Calculations on Mg2GeSiN4 [I-4, tetragonal] with optB88-vdW yield a volume of 12 Å³/atom.
With DFT (LDA), we obtain for yttrium orthoaluminate perovskite a volume of 10 Å³/atom. Measurements on YAlO3 (P63/mmc) find a volume of 12.34 Å³/atom (diffraction).
With CHGNet 0.3.0 (machine-learned potential), we obtain for hexagonal Na3Sb [P63/mmc] a volume of 30 Å³/atom. In the lab, it shows a volume of 29.48 Å³/atom (diffraction).
With PET-MAD-S 1.6 (machine-learned potential), we obtain for Fr2Ga2Bi2O [C2/m, monoclinic] a volume of 34 Å³/atom.
With EAM (force field), we obtain for TiTa2W3 [Amm2, orthorhombic] a volume of 17 Å³/atom.
Calculations on Zr3Ti3Ge2P [P-62m, hexagonal] with r2SCAN+SOC yield a volume of 18 Å³/atom.
With DFT (r2SCAN), we obtain for Na2Ag2Br3I [P4/mmm, tetragonal] a volume of 27 Å³/atom.
With SevenNet-0 (machine-learned potential), we obtain for Au3NbSe2Te2 [Cmm2, orthorhombic] a volume of 31 Å³/atom.